According to BEEF-vdW, AuPt$_{5}$ [No. 123] (+1.2% (001) biaxial strain) has an average volume per atom of 16.4 Å³/atom. At the DFT-r2SCAN level, InAlSe2 [P-1] shows an average volume per atom of 28.1 Å³/atom. At the Tersoff (force field) level, hexagonal diamond Si [P63/mmc] shows an average volume per atom of 20.0 Å³/atom. Measurements on Si (Fd-3m) find a volume of 20.02 Å³/atom (298 K, diffraction). At the DFT-PBEsol level, FGaMoO$_{4}$ [No. 129] shows an average volume per atom of 13.1 Å³/atom. At the DFT-r2SCAN level, MgNaSb [No. 129] shows an average volume per atom of 27.4 Å³/atom. In the lab, it shows a volume of 27.57 Å³/atom (diffraction). According to HISS, ScSr$_{2}$ [No. 166] has an average volume per atom of 43.3 Å³/atom. According to optB86b-vdW, CCu$_{2}$V$_{2}$ [No. 166] has an average volume per atom of 11.6 Å³/atom. According to DFT-HSE06, As$_{2}$In$_{5}$NP$_{2}$ [No. 160] (pressure: 2 GPa) has an average volume per atom of 23.9 Å³/atom. According to DFT-HSE06, BaO$_{6}$PPd [No. 149] has an average volume per atom of 13.4 Å³/atom. According to DFT-PBEsol, AlGaLaY [No. 38] has an average volume per atom of 25.8 Å³/atom. According to PET-OMat-S (machine-learned potential), MgSn2 [C2/m] (remark: doubtful: it relaxed to a cell whose proportions differ from the given one's by over 8%) has an average volume per atom of 26.0 Å³/atom. At the r2SCAN+rVV10 level, Si$_{3}$Sn [No. 139] shows an average volume per atom of 17.8 Å³/atom. According to DFT-PBEsol, zinc-blende HgTe (+0.5% (110) biaxial strain) has an average volume per atom of 34.7 Å³/atom. As measured, unstrained HgTe (F-43m) has a volume of 33.50 Å³/atom (diffraction). At the DFT-r2SCAN level, Cu$_{2}$InMg [No. 225] shows an average volume per atom of 15.6 Å³/atom. At the HSE06+D3(BJ) level, As$_{4}$Se$_{3}$ [No. 166] (pressure: 6 GPa) shows an average volume per atom of 19.4 Å³/atom. At the DFT-r2SCAN level, In$_{6}$PSb$_{5}$ [No. 21] (pressure: 2 GPa) shows an average volume per atom of 32.2 Å³/atom.